Cu1 Li1 O4 Rb4 (space group C2/m, #12) by HSE -> calculated band-gap energy 2.49 eV
Br1 Cl1 (space group C2/m, #12) by HSE -> calculated band-gap energy 1.45 eV
Rh1 Si2 Sr1 Tc1 (space group P4/nmm, #129), no spin by r²SCAN -> calculated band-gap energy 0.00 eV
Br1 Cl1 Pd1 (space group C2, #5) by r²SCAN+rVV10 -> calculated band-gap energy 0.87 eV
Li1 Lu1 O2 (space group P3m1, #156) by HSE -> calculated band-gap energy 5.88 eV
PbSO4 (space group I41/a) by HSE -> calculated band-gap energy 5.42 eV
B1 Li1 O4 Zn2 (space group I-42m, #121) by HSE -> calculated band-gap energy 4.81 eV
Ac1 Se2 Tl1 (space group R-3m, #166) by HSE06 with spin-orbit coupling -> calculated band-gap energy 2.30 eV
Al1 Li1 S2 (space group I-42d, #122) by HSE -> calculated band-gap energy 4.59 eV
B1 Fe1 Mo1 (space group Pnma, #62) by r²SCAN -> calculated band-gap energy 0.00 eV
Ga2 Se2 Sn1 Te1 (space group P3m1, #156) by HSE -> calculated band-gap energy 0.70 eV
Be2 N2 Zn1 (space group Cm, #8) by r²SCANh -> calculated band-gap energy 3.89 eV
B1 Cl1 F4 O2 (space group Cc, #9) by HSE -> calculated band-gap energy 4.06 eV
SnSe (space group P-3m1) by HSE -> calculated band-gap energy 0.00 eV [experimental value: SnSe (orthorhombic (GeS-type, Pnma)): band gap = 0.89 eV (single crystal, 300 K, optical absorption)]
Cu3 P1 S3 Se1 (space group Pmn2_1, #31) by HSE -> calculated band-gap energy 2.15 eV [experimental value: band gap = 2.06 eV (photoelectrochemical analysis)]
F6 Rb2 Si1 (space group Fm-3m, #225) by HSE -> calculated band-gap energy 9.59 eV
Cu2 Zn4 Zr3 (space group I4_1/amd, #141) by r²SCAN -> calculated band-gap energy 0.00 eV
ordered LiMg0.75Hg0.25 (space group R3m, #160) by r²SCAN -> calculated band-gap energy 0.00 eV
La1 N1 Te1 Zn1 (space group Pna2_1, #33) by HSE -> calculated band-gap energy 2.04 eV
Be1 Eu1 F4 (space group Cmcm, #63) by GGA-PBE -> calculated band-gap energy 0.26 eV
K2NiF4-type Ba2PbO4 by HSE06 with spin-orbit coupling -> calculated band-gap energy 2.50 eV [experimental value: band gap = 1.45 eV (powder, diffuse reflectance)]
ordered Cs0.75K0.25Cl (space group P4/mmm, #123) by HSE -> calculated band-gap energy 6.53 eV
Cs1 Hf2 Lu1 O6 (space group Immm, #71) by r²SCAN+rVV10 -> calculated band-gap energy 4.76 eV
ZrIBr (space group R3m) by HSE -> calculated band-gap energy 1.03 eV
TlCrS2 (space group R-3m) by r²SCANh -> calculated band-gap energy 0.43 eV
BiCd2O2(AsO4) (space group Cmc21) by GGA-PBE -> calculated band-gap energy 2.19 eV
Hg3 Mn1 Te4 (space group P-43m, #215) by HSE -> calculated band-gap energy 0.76 eV
Na1 O6 V1 W1 (space group Cm, #8) by DD-r²SCANH with spin-orbit coupling -> calculated band-gap energy 5.61 eV
NiI2Br2 (space group C2/m) by HSE -> calculated band-gap energy 1.37 eV
Cl6 Cs2 Pb1 (space group Fm-3m, #225) by GW (G₀W₀@HSE06) -> calculated band-gap energy 3.83 eV
HgF2 (space group I41/amd) by HSE -> calculated band-gap energy 2.82 eV
Cd3 Cs1 Li1 O4 (space group Cm, #8) by evGW0 -> calculated band-gap energy 2.69 eV